First-principles data

r²SCAN predicts that cubic NbRhZn₂ (No. 216) has a threshold photon energy ħω_ib for interband absorption of 0.58 eV, a −Re(ε)/Im(ε) at a wavelength of 633 nm of 0.09, a solar energy absorption of an opaque layer of 40 %, a light transmittance τv of a 10 nm layer of 12 % and an average interband ε₂ between 800 and 2500 nm of 16.
r2SCAN+U gives MgFeF6 (P-1) a magnetic moment of 0.00 μB/atom.
r²SCAN predicts that orthorhombic BaAg₅Sn₂ (No. 71) has a plasma energy of 4.59 eV, an rms electron group velocity at EF of 7.39 ×10⁵ m/s, a ρ0 × λ of 18.2 ×10⁻¹⁶ Ω m², an ωp,min of 4.03 eV, an ωp,max of 4.92 eV and a resistivity scaling figure of merit ρλ for the best axis of 16.2 ×10⁻¹⁶ Ω m².
r2SCAN+rVV10 gives orthorhombic LaO(NO₃) (No. 54) an O 2p electron count per atom (filled states) of 4.5 and a centroid of the occupied O 2p PDOS (E_VBM = 0) of -2.67 eV.
r²SCAN gives La2MgAg3Al4 (P-4m2) an imaginary part of the interband dielectric function at 0.5 eV of 60, an imaginary part of the interband dielectric function at 0.75 eV of 36, an imaginary part of the interband dielectric function at 1 eV of 25, an imaginary part of the interband dielectric function at 1.25 eV of 19, an imaginary part of the interband dielectric function at 1.5 eV of 14 and an imaginary part of the interband dielectric function at 2 eV of 17.
r2SCAN+rVV10 predicts that Sr2La4As3N2 (I4/mmm) has a mean atomic volume of 26.7 A^3/atom.
r²SCAN predicts that wurtz-stannite Ag₂CdGeS₄ has a single-crystal elastic constant C44 of 12.9 GPa, a single-crystal elastic constant C55 of 14.4 GPa and a single-crystal elastic constant C66 of 13.3 GPa.
r²SCAN gives tetragonal Ta₂CrRh (No. 123) a DOS at the Fermi level of 0.73 per eV per atom.
r²SCAN predicts that rhombohedral K₂Pt(IO₃)₆ (No. 148) has a single-crystal elastic constant C15 of 5.6 GPa.
r²SCAN predicts that La11Pd4Zn9 (Cmmm) has a formation energy per atom of -0.50 eV/atom.
r2SCAN+U+rVV10 gives monoclinic MnH₂Cl₂ (No. 12) a mean-field ordering temperature of 11 K and a Curie–Weiss temperature of 11 K.
r²SCAN gives tetragonal Pt₁₂Ga₃Sn (No. 123) a DOS at the Fermi level of 0.55 per eV per atom.
r²SCAN gives tetragonal La₃MgCu₂ (No. 123) a mean atomic volume of 26.7 A^3/atom.
r²SCAN gives monoclinic LiNb₅O₈ (No. 14) an average Bader volume of Li of 3.6 Å3, an average Bader volume of Nb of 12.2 Å3 and an average Bader volume of O of 14.3 Å3.
r²SCAN predicts that triclinic Ba₅La₃Ga₄O₁₆ (No. 1) has a K of 85.3 GPa.
r2SCAN+rVV10 predicts that orthorhombic NiBi₃ (No. 62) has a plasma energy of 3.32 eV, an rms electron group velocity at EF of 4.98 ×10⁵ m/s, a ρ0 × λ of 23.8 ×10⁻¹⁶ Ω m², an ωp,min of 2.38 eV, an ωp,max of 4.24 eV and a resistivity scaling figure of merit ρλ for the best axis of 16.1 ×10⁻¹⁶ Ω m².
r²SCAN predicts that hexagonal ScCrP (No. 189) has a bulk resistivity times mean free path along the axis where the product is largest of 86.7 ×10⁻¹⁶ Ω m².
r2SCAN+rVV10 predicts that tetragonal BaAl₂Se₄ (No. 125) has an electron band mass of 0.44 m₀.
r2SCAN+rVV10 gives Sb2Te3 (C2/m) a bandgap pressure coefficient αP of -184 meV/GPa, a computed dE_g/d ln V of 4.41 eV, a computed rate of change of the minimum vertical gap with the natural logarithm of volume of 2.24 eV and a K of 24.0 GPa. As measured, Sb2Te3 (R-3m) has a bulk modulus of 30.2 GPa (powder, high-pressure X-ray diffraction).
r2SCAN+rVV10 predicts that trigonal Ba₆AuN (No. 162) has a DOS at the Fermi level of 1.04 per eV per atom.
HSE06 predicts that cubic Cs₂NaCmF₆ (No. 225) has a computed energy gap of 6.49 eV.
r2SCAN with spin–orbit coupling predicts that HgZr(AsO4)2 (C2/m) has a spin-orbit-induced spin splitting in the valence band of 0.00 meV, a linear-in-k valence-band spin-splitting parameter of 0.00 eV Å, a conduction-band spin splitting of 0.00 meV and a conduction band spin splitting parameter αc of 0.00 eV Å.
r²SCAN predicts that Cu10Fe2Sb4S13 (I-42m) has a ΔE to next VB (same spin) of 0.00 eV.
r²SCAN predicts that rhombohedral SrPt₁₂B₆ (No. 166) has an unscreened free-electron (Drude) plasma energy of 3.32 eV, a smallest eigenvalue of the unscreened plasma frequency tensor of 3.06 eV, a solar energy absorption of an opaque layer of 44 %, a light transmittance τv of a 10 nm layer of 26 %, a width of the energy range where the principal components of Re ε differ in sign of 0.00 eV and an average interband ε₂ between 800 and 2500 nm of 35.
r²SCAN predicts that monoclinic La₂AgC₂ (No. 15) has an electric field gradient (EFG) Vzz at carbon nuclei of -4.41 ×10²¹ V/m² and an electric field gradient asymmetry η at the carbon nucleus of 0.03.
r²SCAN gives orthorhombic Co₃Ir₅ (No. 65) a formation energy per atom of 0.06 eV/atom.
r²SCAN gives monoclinic ZnSnGe₂O₆ (No. 15) a computed energy gap of 2.66 eV.
r²SCAN predicts that LiTe2F9 (P-1) has a first-neighbor distance r(Te–F) of 1.84 Å and a first-neighbor distance r(Li–F) of 1.97 Å.
r2SCAN+rVV10 predicts that monoclinic Tl₂OsI₂Br₄ (No. 12) has a first-neighbor distance r(Os–Br) of 2.48 Å, a first-neighbor distance r(Os–I) of 2.69 Å and a first-neighbor distance r(Tl–Br) of 3.41 Å.
r2SCAN+rVV10 predicts that triclinic C₁₀H₁₄ClMnN₅O₅ (No. 2) has a bulk modulus of 23 GPa.
r²SCAN predicts that YbSnF6 (R-3) has an average net Bader charge per Yb atom of 1.96 e, an average net Bader charge per Sn atom of 2.71 e and an average net Bader charge per F atom of -0.78 e.
r²SCAN predicts that YRh4In3 (P4/mmm) has a bulk resistivity times mean free path along the axis where the product is largest of 30.1 ×10⁻¹⁶ Ω m².